{"formula": "Cu4SnO5", "sg": "I4/m, #87", "xc": "MACE-MPA-0 (machine-learned potential)", "compression modulus [GPa]": 108}
{"formula": "Tl2ZnF4", "sg": "I4/mmm, #139", "case": "+1% (001) biaxial strain", "xc": "PBEsol", "strong optical absorption onset E_onset at 10 μm⁻¹ [eV]": 3.804, "reflectivity R(λ = 589 nm) [%]": 12.09, "589 nm refractive index": 2.066, "extinction coefficient κ (λ = 589 nm)": 0.000, "193 nm refractive index": 1.927, "extinction coefficient κ (λ = 193 nm)": 1.121}
{"formula": "MoAl2", "sg": "P6422", "xc": "PBEsol", "computed band gap [eV]": 0.00, "experiment": "MoAl2 (phase not stated): band gap = 0 eV (metallic, no gap)"}
{"formula": "HfZr2CrC4", "sg": "C2/m, #12", "xc": "HSE06", "V/N [Å³ per atom]": 11.9}
{"formula": "NaZn4As3", "sg": "R-3m, #166", "xc": "PBEsol", "V/N [Å³ per atom]": 19.9, "experiment": "volume = 20.61 Å³/atom (200 K, diffraction)"}
{"formula": "PbCaZnS3", "sg": "Cmcm", "xc": "HSE12s", "computed direct band gap [eV]": 2.918}
{"formula": "Cr2MoVN4", "sg": "P-6m2, #187", "case": "-2.25% (0001) biaxial strain", "xc": "vdW-DF2", "average DOS within approximately ±0.2 eV of the Fermi level [states/eV per atom]": 0.548, "E_strain [meV per atom]": 18.25, "half-trace of the in-plane stress tensor (compression negative) [GPa]": -14.22}
{"formula": "Na2SiMoN4", "sg": "I-4, #82", "case": "+4.5% (001) biaxial strain", "xc": "PBEsol", "V/N [Å³ per atom]": 14.1}